Task: estimate the r²SCAN0 result for CsSmGeSe₄ in P2₁2₁2₁.
Answer: cell parameter a 6.794 Å, cell length b 7.118 Å and lattice constant c 18.519 Å
Experiment gives it a = 6.707, b = 7.067, c = 18.334 Å (298 K, diffraction, on the paper's own axes).

Q: What does LAK give for brannerite-type magnesium metavanadate in C2/m?
A: The cell parameter a is 9.440 Å, the cell length b is 3.423 Å, the lattice constant c is 6.895 Å and the β is 110.66 degrees.
Experiment gives it a = 9.28, b = 3.501, c = 6.731 Å (powder, X-ray diffraction, on the paper's own axes).

Q: What does rev-vdW-DF2 give for spherocobaltite (cobalt carbonate)?
A: The cell parameter a is 4.659 Å and the lattice constant c is 14.777 Å.
Measurements on it find a = 4.662, c = 14.955 Å (powder, X-ray diffraction).

Q: What does vdW-DF2 give for the La-Rh compound LaRh in Cmcm?
A: The cell parameter a is 4.101 Å, the cell length b is 11.635 Å and the lattice constant c is 4.427 Å.